Calculated properties

compound, space group, case, observed, theory, remark, result
ScGaAl2N4, Pm, +4.5% biaxial strain in the (010) plane, -, DFT-PBEsol, -, theoretical energy band gap 2.51 eV
GaBi, No. 129, -, -, DFT-r2SCAN, -, density of electronic states g(E) within roughly 0.4 eV on either side of the Fermi level 0.301 states/eV per atom
2H-WSe2, -, -2% isotropic strain within the (0001) plane, "WSe2 (single layer, P63/mmc): hole mass = 0.54 m_e (monolayer, film, ARPES)", GLLB-SC, doubtful, directionally averaged hole effective mass (harmonic mean) 0.552 m_0
ZnCd2F2Br4, No. 47, -, -, DFT-PBEsol, doubtful, directionally averaged hole effective mass (harmonic mean) 1.002 m_0
wurtzite SiGe, -, -, -, DFT (LDA), -, Debye temperature (elastic) 456.3 K
wurtzite GaAs, P63mc, -0.75% biaxial strain in the (0001) plane, -, GFN1-xTB (tight binding), -, lowest zone-center optical phonon frequency (negative if imaginary) 46.51 cm-1
Cd3HgS3Se, Pm, +3% uniaxial strain along [001], -, PBE+D3, -, electron effective mass 0.08 m_0
GeSi9C4, No. 8, -, -, PET-MAD-S 1.6 (machine-learned potential), -, "isotropic shear modulus μ (Hill approximation) 90.92 GPa; Young's modulus (Voigt–Reuss–Hill average) 222.1 GPa; ν (Hill average) 0.222; HV (empirical estimate) 13.73 GPa; longitudinal wave velocity of the polycrystalline aggregate 8.957 km/s; speed of sound (shear waves, polycrystal) 5.357 km/s"
GaN, No. 225, lattice parameters set to ScN values, "unstrained GaN (hexagonal, P63mc): band gap = 3.4 eV", DFT-r2SCAN, -, theoretical energy band gap 0.00 eV
LiNbO2S, No. 9, -, -, DFT-PBEsol, -, volume 13.2 Å^3/atom
NiCu, No. 12, -, -, DFT (LDA), doubtful, density of electronic states g(E) within roughly 0.2 eV on either side of the Fermi level 1.030 states/eV per atom
InGaTe2, No. 123, -, -, RPBE, -, density of electronic states g(E) within roughly 0.2 eV on either side of the Fermi level 0.493 states/eV per atom; average electron speed at the Fermi level 7.587 10⁵ m/s
RbBr, Pm-3m, -, "RbBr (Fm-3m): refractive index = 1.553 (powder, at 589 nm, grain immersion in white light); RbBr (NaCl structure, Fm-3m): electronic permittivity = 2.33 (square of refractive index)", DFT (LDA), -, one-third of the trace of the high-frequency dielectric tensor 3.169; mean long-wavelength refractive index 1.780; optical birefringence (extraordinary minus ordinary) 0.000
ScAlN2, Cm, -, -, SevenNet-l3i5 (machine-learned potential), -, E_f -1.49 eV per atom
Ga3Al2Sb3Bi2, No. 160, -, -, PET-OMat-S (machine-learned potential), -, isotropic shear modulus μ (Hill approximation) 25.19 GPa; Young's modulus (Voigt–Reuss–Hill average) 62.48 GPa; elastic constant C11 77.40 GPa; elastic constant C12 23.50 GPa; elastic constant C13 18.63 GPa; elastic constant C33 84.22 GPa
RbPbI3, No. 221, pressure: 2 GPa, -, HSE06@PBE, -, theoretical lowest direct bandgap 0.873 eV
MgSnSSe, No. 187, -, -, rev-vdW-DF2, -, theoretical lowest direct bandgap 0.505 eV
Ba2TaIrO6, P4/mmm, -, -, MACE-MPA-0 (machine-learned potential), -, bulk elastic modulus 159 GPa
NbCoSn, No. 216, -, -, DFT-PBEsol, -, theoretical energy band gap 1.01 eV
Pt2GeSi, No. 11, -, -, MS2, -, density of electronic states g(E) within roughly 0.2 eV on either side of the Fermi level 0.253 states/eV per atom
FeB-type TiSi, Pnma, at 20 GPa, -, DFT-PBE, -, largest Si–ligand distance in the first coordination shell 2.665 angstrom; ΔV/V -10.43 %
Li2TaNbS6, R3, -, -, DFT-PBE, -, E_f -0.96 eV per atom
CaGa2As2, No. 166, -, -, PET-OMAD-S (machine-learned potential), -, lowest zone-center optical phonon frequency (negative if imaginary) 72.86 cm-1
Zr2S3Se, -, ultrathin sheet, -, DFT (LDA), -, theoretical lowest direct bandgap 0.701 eV
Bi2FeAlO6, No. 146, -, -, vdW-DF-C09, doubtful, electron effective mass 4.91 m_0
NaBH4, No. 137, initial symmetry P-421c, -, DFT-PBE, -, ΔE relative to P42/nmc 0.000 meV per atom
GeBi2Te4, No. 160, -, "GeBi2Te4 (alloy, R-3m): band gap = 0.18 eV (10 K, photon-energy-dependent ARPES)", HSEsol, -, theoretical lowest direct bandgap 0.544 eV
SnSi2O6, No. 15, "ε_biax = +1% in the (100) plane, all other strains zero", -, SevenNet-0 (machine-learned potential), -, energy difference ΔE with respect to the unstrained lattice 1.909 meV per atom; avg. in-plane stress (+ = tension) 2.397 GPa
Pb2Si3, No. 12, -, -, DFT-r2SCAN, -, ρ_calc 6.134 g/cm³; mean NN distance 2.485 angstrom; a-axis lattice constant 21.74 angstrom; cell parameter along the b axis 4.247 angstrom; unit-cell parameter c 6.075 angstrom; angle between the a and c axes of the conventional cell 105.7 degrees
LaYAl2O6, No. 123, +1.5% isotropic strain within the (001) plane, -, MACE-MPA-0 (machine-learned potential), -, volume 10.9 Å^3/atom
Mg15Pr6Fe8C, No. 225, -, -, DFT-PBE, -, volume 21.2 Å^3/atom
CaMgZnN2, P2/c, on the lattice of SrMgZnN2, "unstrained CaMgZnN2 (alloy, P-3m1): band gap = 2.45 eV (300 K, band-to-band photoluminescence peak)", PBE0, -, theoretical energy band gap 2.58 eV